DFT results

[HSE] cubic BAs (F-43m): computed smallest direct gap = 4.132 eV [measured: smallest direct gap 4.12 eV (zinc blende, 300 K, spectroscopic ellipsometry)]
[PBE+D3] 3C-SiC (F-43m), +2% uniaxial strain along [110], other dimensions held (remark: doubtful): electron effective mass = 0.30 m_e [measured: unstrained SiC (zincblende, F-43m): electron mass 0.31 m_e]
[HSE06@PBE] rock-salt CaS (Fm-3m): computed band gap = 3.50 eV [measured: band gap 4.5 eV]
[PET-OMAD-S (machine-learned potential)] Ga4SbP3 (P-43m): shear modulus (Hill average) = 40.68 GPa, Young's modulus (Hill average) = 102.1 GPa, highest zone-centre vibration of the computed cell = 334.4 cm⁻¹, energy of mixing from GaSb and GaP in the F-43m structure = 50.95 meV/atom, Poisson's ratio (Hill average) = 0.255, Vickers hardness (empirical estimate) = 6.143 GPa